Computed values

| formula | symmetry | case | method | remark | result | measured |
|---|---|---|---|---|---|---|
| orthorhombic indium bismuthide | Immm, #71 | - | LDA | doubtful: it includes the strain energy of another functional's geometry | E$_{form}$ 0.01 eV/atom | - |
| monoclinic CdZn$_3$Mg$_2$O$_6$ | Cm, #8 | - | r²SCAN | doubtful | hole eff. mass (directional harmonic avg.) 0.740 m0 | - |
| trigonal Zn$_3$CdS$_2$Se$_2$ | P3m1, #156 | (11-20) surface plane, 4.0 Å film | revPBE | - | CBM depth below vacuum 3.13 eV | - |
| NbWC | P3m1 | (11-20) surface, 7.7 Å film | GGA-PBEsol | - | work function 3.90 eV | - |
| NaGaS2 | I-42d | Cd substituting for Na, 1 in 8 | GGA-PBEsol | - | calculated widest DOS gap near the Fermi level E$_F$ 1.766 eV; calculated HOMO-LUMO gap 0.000 eV | - |
| monoclinic magnesium metasilicate | C2/m, #12 | - | SevenNet-0 (machine-learned potential) | without LO-TO splitting | maximum zone-center phonon frequency (no LO-TO splitting) 1007 cm-1 | MgSiO3 (R-3): highest zone-centre phonon 802 cm⁻¹ (powder, 293 K, Raman spectroscopy) |
| monoclinic Al$_2$GaInN$_4$ | Pm, #6 | - | GGA-PBE | - | relative permittivity ε$_r$ (electronic contribution, averaged over directions) 5.702 | - |
| SnSiGe2 | P3m1 | (11-20) surface, 8.2 Å film, hydrogen-capped | LDA | - | valence band maximum below the vacuum level 4.80 eV | - |
| β-germanium nitride | P6$_3$/m, #176 | (0001) surface plane, 7.7 Å film | SevenNet-0 (machine-learned potential) | - | surface formation energy 1.82 J/m2 | - |
| tetragonal ordered Sn$_{0.5}$Ge$_{0.5}$ | I-4m2, #119 | under +1.5% of biaxial strain in the (001) plane | GGA-PBE | - | density of states within about 0.4 eV of the Fermi energy 0.074 states/eV per atom | - |
| chalcopyrite copper aluminum disulfide | I-42d, #122 | - | GGA-PBEsol | - | relative permittivity ε$_r$ (electronic contribution, averaged over directions) 6.826; directionally averaged long-wavelength refractive index 2.613 | refractive index 2.4 (chalcopyrite) |
| rock-salt ScN | Fm-3m | (001) surface, 6.7 Å film | GGA-PBEsol | - | mean nearest-neighbor separation 2.182 Å; slab thickness between the outermost nuclei 4.380 Å; shortest interatomic distance 2.175 Å | - |
| hexagonal In₂GaAlO₆ | P-6m2 | - | GGA-PBEsol | - | calculated widest DOS gap near the Fermi level E$_F$ 1.786 eV; calculated HOMO-LUMO gap 1.786 eV | - |
| ZnCdO2 | P-4m2 | - | GGA-PBEsol | - | volume per atom 13.9 Å³/atom | - |
| trigonal Cr$_2$Mo$_2$CN$_3$ | P3m1, #156 | - | SCAN | - | density of states within about 0.4 eV of the Fermi energy 0.485 states/eV per atom | - |
| trigonal ZnHgCd$_2$Te$_4$ | P3m1, #156 | - | GGA-PBEsol | - | calculated widest DOS gap near the Fermi level E$_F$ 0.202 eV; calculated HOMO-LUMO gap 0.202 eV | - |
| CuCr2S4 | I41/amd | Li substituting for Cu, 1 in 4 | GGA-PBE | - | lattice parameter a 6.985 Å; lattice parameter c 9.883 Å; mean distance between the dopant and its 4 nearest neighbours 2.331 Å; ΔV$_{atom}$/V$_{atom}$ 0.961 % | - |
| trigonal Bi$_2$SnSb$_2$Te$_7$ | P-3m1, #164 | neutral bismuth-site vacancy, 36-atom cell, from the pure elements | PBE+D3(BJ) | - | energy of formation 2.02 eV | - |
| InGaAlP3 | Imm2 | (010) surface, 7.9 Å film | r²SCAN+rVV10 | - | valence band maximum below the vacuum level 5.63 eV | - |
| InGaAlN3 | P21 | (001) surface, 9.8 Å film | GGA-PBEsol | - | surface formation energy 2.02 J/m2 | - |
| rock-salt PbTe | Fm-3m | P substituting for Te, 1 in 16 | GGA-PBE | - | substitution energy E$_{sub}$ 1.76 eV | - |
| monoclinic Ta$_2$TiMgO$_8$ | P2, #3 | - | HSEsol | - | calculated widest DOS gap near the Fermi level E$_F$ 4.395 eV; calculated HOMO-LUMO gap 4.395 eV | - |
| VS2 | P-3m1 | Sb substituting for S, 25% Sb | GGA-PBE | - | density of states within about 0.4 eV of the Fermi energy 0.683 states/eV per atom; spin polarisation near the Fermi level 10.28 %; total magnetic moment per cell 0.754 Bohr magnetons; largest on-site spin moment 0.381 Bohr magnetons | - |
| fcc silver | - | - | GGA-PBE | - | volume per atom 17.9 Å³/atom | volume 17.05 Å³/atom (293 K, diffraction) |